Calculated properties

beta-tin-type indium(III) antimonide ((001) biaxial strain, ε = -1%) was studied in r²SCAN, where its a equals 5.794 Å, its c lattice constant equals 3.246 Å, its density equals 7.210 g/cc, its average nearest-neighbor distance equals 3.009 Å, its min. Sb–1NN distance equals 3.009 Å and its maximum distance from Sb to its first-shell neighbors equals 3.246 Å. In the lab, unstrained InSb (F-43m) shows a density of 5.77 g/cm³ (300 K).
Nb1 O8 Ti1 V2 [C2/m] ((010) biaxial strain, ε = +1.6%) was studied in MACE-MPA-0 (machine-learned potential), where its E(ε) − E(0) equals 4.268 meV/atom and its average in-plane stress (tensile positive) equals 3.813 GPa.
Within SevenNet-l3i5 (machine-learned potential), Hf1 Mo2 N3 [P63/mmc] is found to have a modulus of rigidity (Hill average) of 92.90 GPa, a polycrystalline Young's modulus (Hill) of 238.5 GPa, a relative energy vs. P-6m2 ordering of 1.806 meV/atom, a Poisson's ratio (Voigt–Reuss–Hill average) of 0.284, a longitudinal wave speed cL in a polycrystal of 5.434 km/s and a polycrystalline transverse sound velocity of 2.986 km/s.
As1 Mn3 P2 Ru3 [P-62m] was studied in PET-OMat-S (machine-learned potential), where its E_f equals -0.4 eV/atom.
In1 Lu3 O6 [Pm] was studied in GGA-PBE, where its E_f equals -2.9 eV/atom.
Within GGA-PBEsol, a sheet of WCrO6 (on the lattice of WMoO6) (remark: doubtful) is found to have an ionization potential (IP) of 8.9 eV.
shandite-type Rh3Pb2Se2 was studied in PW91, where its mean density of states in a window of roughly ±0.2 eV centred on EF equals 0.466 states/eV per atom.
Within GGA-PBE, Co4 Fe9 Mn3 [Pmmm] (uniaxial [001] strain of +1.5%, laterally clamped) is found to have a mean density of states in a window of roughly ±0.4 eV centred on EF of 0.971 states/eV per atom, a spin polarization ratio near the Fermi energy of 15.35 %, a maximum local spin moment of 2.465 Bohr magnetons, an E(ε) − E(0) of 2.050 meV/atom and a σ_uniaxial (tensile > 0) of 3.893 GPa.
CuO [P42/mmc] (+1.5% biaxial strain in the (001) plane) was studied in GGA-PBE (remark: without LO-TO splitting), where its ω_max(Γ) equals 525 1/cm. Measurements on unstrained CuO (monoclinic tenorite, C2/c) find a highest zone-centre phonon of 633.5 cm⁻¹ (powder, in situ Raman).
Within HSE06@PBE, Al2 As3 Ga4 P3 [Cm] (ε_[010] = +2%, uniaxial) is found to have a calculated min. direct gap of 1.527 eV.
Within r2SCAN+D3(BJ), Pt2 Sn1 Ta1 Te8 [P2/m] ((001) biaxial strain, ε = -0.75%) is found to have an a of 5.856 Å, a lattice parameter b of 8.143 Å, a c lattice constant of 6.952 Å, a density of 8.569 g/cc, an average nearest-neighbor distance of 2.751 Å and a min. Sn–1NN distance of 2.931 Å.
Al1 B1 Gd3 [Pm-3m] was studied in GGA-PBE, where its E_f equals -0.1 eV/atom.
Within PET-OMat-S (machine-learned potential), Ge1 O8 Si3 [P3] ((10-10) biaxial strain, ε = -1%) is found to have an E(ε) − E(0) of -5.148 meV/atom and an average in-plane stress (tensile positive) of 1.045 GPa.
Within HSE, calcite-type vanadium borate is found to have a maximum local spin moment of 1.606 Bohr magnetons.
W3MoS6Se2 [P3m1] was studied in optB88-vdW, where its electron effective mass equals 0.69 m0.
Within GGA-PBE, Hf1 Mo1 O8 Ru2 [P2/m] (remark: doubtful: it includes the strain energy of another functional's geometry) is found to have an E_f of -1.7 eV/atom.
Within GGA-PBE, Ba2ZrTiO6 [P4/mmm] (+1.5% shear strain between [001] and [110]) is found to have an electron effective mass of 0.64 m0.
Cd2 Mg1 S5 Zn2 [R3m] (4 GPa) was studied in PET-OMat-S (machine-learned potential), where its volume per atom equals 22 Å³/atom.
CuAsPCl [P3m1] was studied in PBE+D3(BJ), where its volume per atom equals 18 Å³/atom.
Within vdW-DF, C2 Hf1 Ta1 [P2/m] is found to have a volume per atom of 12 Å³/atom.
Within MACE-MPA-0 (machine-learned potential), Fe7Al2Ga2 [P-6m2] is found to have a minimum optical phonon frequency ω_min at the Γ point (imaginary modes negative) of -87.81 1/cm.
Within GGA-PBEsol, K1 Mg1 P1 [P4/nmm] (remark: without LO-TO splitting) is found to have an ω_max(Γ) of 341 1/cm.
Au2Pd2SnSb [Pmm2] was studied in MACE-MPA-0 (machine-learned potential) (remark: doubtful: it relaxed to a cell whose proportions differ from the given one's by over 8%), where its volume per atom equals 22 Å³/atom.
Within GGA-PBE, B1 In1 N3 Sc1 [P-3m1] is found to have a volume per atom of 13 Å³/atom.